According to r2SCAN-L, FeCo8 (I4/mmm) has a calculated electronic band gap of 0.00 eV. At the DFT (PBEsol) level, HfZrNi2Au (Cmmm) (-1% biaxial strain in the (001) plane) shows a calculated electronic band gap of 0.00 eV. According to HSE12s, Hf6TlGaN (#216) has a calculated electronic band gap of 0.00 eV. At the hybrid DFT (HSE06) level, Mg4ZnHgAs4 (P3m1) (-4.5% uniaxial strain along [0001], other dimensions held) shows a calculated electronic band gap of 0.60 eV. At the hybrid DFT (HSE06) level, Y2Al3BN6 (#146) shows a calculated electronic band gap of 3.80 eV. According to SCAN, V2Cr2C3 (C2/m) (+1.5% biaxial strain in the (001) plane) has a calculated electronic band gap of 0.00 eV. At the DFT (r2SCAN) level, Ca2Pd2GaSn3 (#8) (under 0.5 GPa pressure) shows a calculated electronic band gap of 0.00 eV. In the lab, GaPO4 (P3121) at ambient pressure shows a band gap of 7.1 eV. At the hybrid DFT (HSE06) level, GaPO4 (#88) (under 6 GPa pressure) shows a calculated electronic band gap of 5.88 eV. According to GW (G0W0 from r2SCAN), HfSnPtSe6 (#156) has a calculated electronic band gap of 0.73 eV. At the vdW-DF2 level, C14H20MnN2O10 (#2) shows a calculated electronic band gap of 1.66 eV. As measured, In0.5Ga0.5N (alloy, wurtzite, P63mc) has a band gap of 1.75 eV (film, 295 K, optical absorption). At the MS2 level, InGaN2 (R3m) (+3.6% shear strain between [11-20] and [1-100]) (remark: doubtful: the gap is so narrow that the bands may be crossed or inverted) shows a calculated electronic band gap of 0.08 eV. At the r2SCAN+rVV10 level, LuZrFeGe2 (C2/m) (on the lattice of ScZrFeGe2) shows a calculated electronic band gap of 0.00 eV. At the DFT (PBEsol) level, Mg3CdZn2S6 (#8) shows a calculated electronic band gap of 2.35 eV. According to DFT (r2SCAN), Ni5AgIn9 (P31m) has a calculated electronic band gap of 0.00 eV. At the AM05 level, Mg2PtAl (#194) shows a calculated electronic band gap of 0.00 eV. At the hybrid DFT (HSE06) level, NaCuBi2O2Se2 (P-4m2) shows a calculated electronic band gap of 1.47 eV. According to DD-RSH-CAM, C6Al2Cl10N2S4 (P-1) has a calculated electronic band gap of 2.41 eV. At the mBEEF level, Ti4S4Se3Te (P3m1) shows a calculated electronic band gap of 0.00 eV. According to hybrid DFT (HSE06), Al8N2P4SbAs (#42) (+1.5% [001] uniaxial strain) has a calculated electronic band gap of 0.65 eV. According to hybrid DFT (HSE06), HfTa2Ge2 (#127) has a calculated electronic band gap of 0.00 eV. According to DFT (r2SCAN), ZrNbW4Cr2N4 (#107) has a calculated electronic band gap of 0.00 eV. At the optB86b-vdW level, Pt2TaS6 (#12) shows a calculated electronic band gap of 0.00 eV. At the ωB97X level, C6H17SbN2O5 (#2) (at the lattice parameters of C6H17AsN2O5) shows a calculated electronic band gap of 9.11 eV. At the DFT (r2SCAN) level, Ag2Ir5 (#139) (at the lattice parameters of Ag2Cu5) shows a calculated electronic band gap of 0.00 eV.